{"compound": "ScPdAs", "space_group": "P63mc", "system": "no spin", "method": "DFT-r2SCAN", "volume [Å³/atom]": 17.7}
{"compound": "CrFeAl2", "space_group": "No. 225", "method": "DFT-r2SCAN", "volume [Å³/atom]": 12.8}
{"compound": "Na2SnSe3", "space_group": "No. 14", "method": "r2SCAN+rVV10", "volume [Å³/atom]": 27.3}
{"compound": "KHP2O6", "space_group": "No. 5", "method": "DFT-r2SCAN", "volume [Å³/atom]": 13.8}
{"compound": "alpha′-NaV2O5", "method": "DFT-r2SCAN", "volume [Å³/atom]": 12.1, "experiment": "volume 12.25 Å³/atom (295 K, diffraction)"}
{"compound": "(PH3S)(PH3Se)", "space_group": "No. 2", "method": "r2SCAN+rVV10", "volume [Å³/atom]": 15.0}
{"compound": "CuMnBr4", "space_group": "No. 82", "method": "DFT-HSE06", "volume [Å³/atom]": 34.2}
{"compound": "MnVO4", "space_group": "Cc", "method": "r2SCAN+U", "volume [Å³/atom]": 10.5}
{"compound": "CaY5CoI10", "space_group": "P1", "method": "r2SCAN+U+rVV10", "volume [Å³/atom]": 36.5}
{"compound": "NaMnVO4", "space_group": "No. 63", "method": "r2SCAN+U", "volume [Å³/atom]": 13.2, "experiment": "NaMnVO4 (Pnma): volume 12.49 Å³/atom (293 K, diffraction)"}
{"compound": "GdU2O5F", "space_group": "No. 44", "method": "DFT-HSE06", "volume [Å³/atom]": 13.7}
{"compound": "KHfH5", "space_group": "No. 85", "method": "DFT-PBE", "volume [Å³/atom]": 10.8}
{"compound": "RbNbF6", "space_group": "No. 225", "method": "DFT-PBE", "volume [Å³/atom]": 27.3}
{"compound": "Ac2ThGeSe3", "space_group": "No. 9", "method": "r2SCAN+rVV10", "volume [Å³/atom]": 28.1}
{"compound": "WBI2Cl4", "space_group": "No. 25", "method": "r2SCAN+D4", "volume [Å³/atom]": 30.6}
{"compound": "Ra2BaCl6", "space_group": "No. 189", "method": "r2SCAN+rVV10", "volume [Å³/atom]": 30.1}
{"compound": "ThPdGe", "space_group": "P63mc", "method": "DFT-r2SCAN", "volume [Å³/atom]": 21.7}
{"compound": "B2O3", "space_group": "No. 8", "system": "nonmagnetic calculation", "method": "r2SCAN+rVV10", "volume [Å³/atom]": 12.7, "experiment": "B2O3 (P3121): volume 9.05 Å³/atom (diffraction)"}
{"compound": "Th2Mn3Fe", "space_group": "C2", "method": "DFT-r2SCAN", "volume [Å³/atom]": 19.6}
{"compound": "Fe2NiAl", "space_group": "P42/mmc", "method": "DFT-PBE", "volume [Å³/atom]": 11.8}
{"compound": "Be2BC", "space_group": "No. 164", "system": "nonmagnetic calculation", "method": "DFT-PBE", "volume [Å³/atom]": 6.6}
{"compound": "K2SiF6", "space_group": "No. 164", "method": "DFT-HSE06", "volume [Å³/atom]": 14.0, "experiment": "K2SiF6 (Fm-3m): volume 14.99 Å³/atom (diffraction)"}
{"compound": "Tl2MgCdF6", "space_group": "No. 123", "method": "DFT-HSE06", "volume [Å³/atom]": 15.8}
{"compound": "Hf4Ta2O13", "space_group": "P1", "method": "DFT-HSE06", "volume [Å³/atom]": 10.5}
{"compound": "RbTlMgF6", "space_group": "No. 74", "system": "nonmagnetic calculation", "method": "DFT-r2SCAN", "volume [Å³/atom]": 17.2}
{"compound": "HfW2Be3", "space_group": "No. 191", "method": "DFT-PBE", "volume [Å³/atom]": 14.2}
{"compound": "Na2OH6F6", "space_group": "No. 14", "method": "HSE06+D3", "volume [Å³/atom]": 10.3}
{"compound": "(Se5S3)(Br2)2", "space_group": "No. 8", "method": "r2SCAN+D4", "volume [Å³/atom]": 32.4}
{"compound": "Hf5Sn2Te2S10", "space_group": "No. 12", "system": "nonmagnetic calculation", "method": "r2SCAN+rVV10", "volume [Å³/atom]": 25.3}
{"compound": "NaVO2", "space_group": "No. 62", "method": "r2SCAN+U", "volume [Å³/atom]": 12.4}
{"compound": "V7Cr2B2C7", "space_group": "No. 65", "method": "DFT-PBE", "volume [Å³/atom]": 8.9}
{"compound": "NaTiF5", "space_group": "No. 2", "method": "r2SCAN+rVV10", "volume [Å³/atom]": 13.8}